Simulation summary

formula & space group & functional & formation energy per atom [eV/atom] & lab value \\
\hline
Zr5CuPb3 & P63/mcm & r²SCAN & -0.4 & - \\
C17H19NO2 & P-1 & r²SCAN+rVV10 & -0.1 & - \\
cubic GaRh & P2_13 & r²SCAN & -0.7 & GaRh (Pm-3m): formation enthalpy -146 kJ/mol (give or take 0.024, by direct synthesis calorimetry) \\
orthorhombic AlAu2Zn2 & Pmmn & r²SCAN & -0.3 & - \\
Heusler MnRh2Sn & Fm-3m & r²SCAN & -0.6 & - \\
orthorhombic Ir6MnTi5 & Immm & r²SCAN & -0.9 & - \\
monoclinic Co7Ir3 & C2/m & r²SCAN & 0.0 & - \\
hexagonal In2La3Mg3Pt & P-62m & r²SCAN & -0.6 & - \\
orthorhombic In4SSe3 & Pmn2_1 & r²SCAN+rVV10 & -0.5 & - \\
monoclinic NiO4V & Cm & r²SCAN+U & -1.7 & - \\
orthorhombic Ba2MoN3 & Cmce & r²SCAN & -1.0 & - \\
orthorhombic NiRb2S4W & Fddd & r²SCAN+rVV10 & -1.0 & - \\
trigonal Cl6CsLiRe & P312 & r²SCAN+rVV10 & -1.5 & - \\
orthorhombic GaTaV & Imma & r²SCAN & -0.3 & - \\
monoclinic BaSb2Sn3 & C2/m & r²SCAN+rVV10 & -0.4 & - \\
monoclinic C10H14NO5P & P2_1 & r²SCAN+rVV10 & -0.5 & - \\
monoclinic BaCsHO4Si & P2_1 & r²SCAN & -2.5 & - \\
BaFe2Ga9 & P6/mmm & r²SCAN & -0.2 & - \\
tetragonal Mg2Sr3Zn & P4/mmm & r²SCAN & -0.1 & - \\
monoclinic Cl6PuV & C2/m & r²SCAN+U+rVV10 & -1.9 & - \\
trigonal CaCrF6Li & P312 & r²SCAN+U & -3.5 & - \\
triclinic Cl4LiMn & P-1 & r²SCAN+U+rVV10 & -1.5 & - \\
monoclinic Au2Mg8Rh & C2/m & r²SCAN & -0.4 & - \\
tetragonal CaLaNO & P4/mmm & r²SCAN & -2.3 & - \\